Computed values

r2SCAN run on Zr10Bi3Sb3 (P-62m) finished: Sb quadrupolar coupling constant C_Q (absolute value) = 132 MHz, highest-frequency Sb NQR line = 37.0 MHz
HSE06 run on scheelite ErCrO4 (remark: 4f moments left out) finished: maximum absolute local magnetic moment on Cr (atomic-sphere integration) = 0.80 Bohr magnetons
r2SCAN run on ScMn2Ga4 (I4/mmm) finished: elastic constant C11 = 183 GPa, elastic constant C12 = 64.5 GPa, elastic constant C13 = 35.0 GPa, elastic constant C33 = 198 GPa, elastic constant C44 = 39.4 GPa, elastic constant C66 = 83.7 GPa
r2SCAN run on Ca2Ga3Sn (Cm) finished: closest Ga–Ga contact distance = 2.63 Å, NN Ga–Sn separation = 2.79 Å, NN Ca–Ga separation = 3.09 Å, NN Ca–Sn separation = 3.22 Å
r2SCAN+rVV10 run on Y6BiSb3Se2 (C2/m, #12) finished: elastic constant C44 = 71.9 GPa, elastic constant C55 = 35.7 GPa, elastic constant C66 = 32.3 GPa, elastic constant C15 = 18.8 GPa, elastic constant C25 = -9.7 GPa, elastic constant C35 = -8.1 GPa
r2SCAN + SOC run on KMgP3O9 (P-6c2) finished: energy separation of the spin-split valence bands = 0.00 meV, CB spin splitting = 0.00 meV
r2SCAN+rVV10 run on Rb2BaHg2Se4 (C2/m, #12) finished: hole effective mass along the c axis = 0.61 mₑ, hole eff. mass (b direction) = 1.1 mₑ, hole effective mass along a* = 49 mₑ
r2SCAN+rVV10 run on CsCuRhBr6 (C2, #5) finished: saturation magnetic polarisation J_s = 0.039 T
r2SCAN+U run on Ca5MnO6 (C2/m, #12) finished: elastic constant C46 = -2.2 GPa
r2SCAN+U run on NaAgNpCl6 (P-31c, #163) finished: V_zz(Na) = 0.112 ×10²¹ V/m², asymmetry parameter η of the Na EFG tensor = 0.00, Na quadrupolar coupling constant C_Q (absolute value) = 0.282 MHz, highest-frequency Na NQR line = 0.141 MHz, V_zz(Ag) = 0.24 ×10²¹ V/m², asymmetry parameter η of the Ag EFG tensor = 0.00
r2SCAN run on Ta3Mo2Pd (P4/mmm, #123) finished: ρλ figure of merit along the worst transport axis = 11.7 ×10⁻¹⁶ Ω m²
r2SCAN run on Sc2HfAs2 (P4/mbm, #127) finished: mean imaginary dielectric constant ε₂ due to interband transitions at wavelengths of 800 to 2500 nm = 22
r2SCAN+rVV10 run on C7H3Br2NO5 (P21/c, #14) finished: mean atomic volume = 12 A^3/atom
r2SCAN run on AgCu2TeSe (P21/m) finished: spectral position of the reflectivity minimum = 660 nm, reflectance at the dip minimum = 11 %
r2SCAN run on LaPt4ZnAl2 (R-3m) finished: real permittivity ε′ at 633 nm = -13, imaginary permittivity ε″ at 633 nm = 23
r2SCAN+rVV10 run on Rb2US2Cl4 (C2/m, #12) finished: normalized first moment of the occupied S 3p projected density of states about the VBM = -0.83 eV, Cl 3p PDOS per atom integrated over occupied states = 5.4, normalized first moment of the occupied Cl 3p projected density of states about the VBM = -2.37 eV
r2SCAN+U run on Mo2O2(PO4)(P2O7) (P-1, #2) finished: enthalpy of formation = -2.2 eV atom⁻¹
r2SCAN run on Sc4NiBi2 (I4/mcm, #140) finished: V_zz(Sc) = 1.04 ×10²¹ V/m², asymmetry parameter η of the Sc EFG tensor = 0.06, Sc quadrupolar coupling constant C_Q (absolute value) = 5.53 MHz, highest-frequency Sc NQR line = 1.18 MHz, V_zz(Ni) = 5.25 ×10²¹ V/m², asymmetry parameter η of the Ni EFG tensor = 0.00
HSE06 run on KCdCrCl6 (P-31c, #163) finished: maximum absolute local magnetic moment on Cr (atomic-sphere integration) = 2.77 Bohr magnetons
r2SCAN run on Hf4Zr3In (Immm, #71) finished: real permittivity ε′ at 633 nm = -3.4, imaginary permittivity ε″ at 633 nm = 24
HSE06 run on CsPbHoCl6 (P312, #149) (remark: 4f levels left out) finished: computed E_g^dir = 5.67 eV
r2SCAN run on LiSbF6 (R-3) finished: in-plane (ab) electron effective mass = 1.1 mₑ, electron effective mass along c = 0.97 mₑ
r2SCAN run on Sc2BiN (P4/nmm) finished: PDOS(E_F) of scandium 3d orbitals per eV per atom of Sc = 0.12, PDOS(E_F) of bismuth 6s orbitals per eV per atom of Bi = 0.003, PDOS(E_F) of bismuth 6p orbitals per eV per atom of Bi = 0.11, PDOS(E_F) of nitrogen 2p orbitals per eV per atom of N = 0.023
r2SCAN+rVV10 shifted to the HSE06 gap run on C5H8N2 (P21/c, #14) finished: photon energy hν at the 1 per micron onset of direct absorption = 5.78 eV, computed absorption onset energy minus bandgap = 0.10 eV, photon energy hν at the 10 per micron onset of direct absorption = 5.95 eV, direct contribution to the absorption coefficient at 589 nm = 0.00 per μm, ideal PCE at 0.5 μm absorber thickness (direct transitions only) = 0.0 %
r2SCAN run on Na4BeH6 (Cc) finished: mean atomic volume = 14 A^3/atom
r2SCAN run on V12Ge3As (Pmmm, #47) finished: plasma energy ħω_p = 3.01 eV, Fermi velocity v_F (rms) = 1.83 ×10⁵ m/s, ρλ = 11.7 ×10⁻¹⁶ Ω m², ħω_p,min = 2.96 eV, maximum Drude plasma frequency = 3.08 eV, product of resistivity and electron mean free path along the most favourable axis = 11.4 ×10⁻¹⁶ Ω m²
r2SCAN+U run on 2H-BaMnO3 (P63/mmc) finished: average net Bader charge per Ba atom = 1.65 e, average net Bader charge per Mn atom = 1.90 e, average net Bader charge per O atom = -1.18 e
r2SCAN run on Rb2Al2V2O9 (P-1, #2) finished: enthalpy of formation = -2.8 eV atom⁻¹
r2SCAN+U run on Na6MnO4 (P63mc, #186) finished: NN Mn–O separation = 2.02 Å, NN Na–O separation = 2.29 Å
r2SCAN+rVV10 run on Na2SrNpCl8 (P2/m, #10) finished: saturation magnetic polarisation J_s = 0.10 T
r2SCAN run on RbScCr2O8 (Pnma) finished: NN Cr–O separation = 1.59 Å, NN Sc–O separation = 2.08 Å, NN Rb–O separation = 2.82 Å
r2SCAN run on NaBeSb (P63/mmc) finished: mean atomic volume = 23 A^3/atom [observed: volume 23.10 Å³/atom (diffraction)]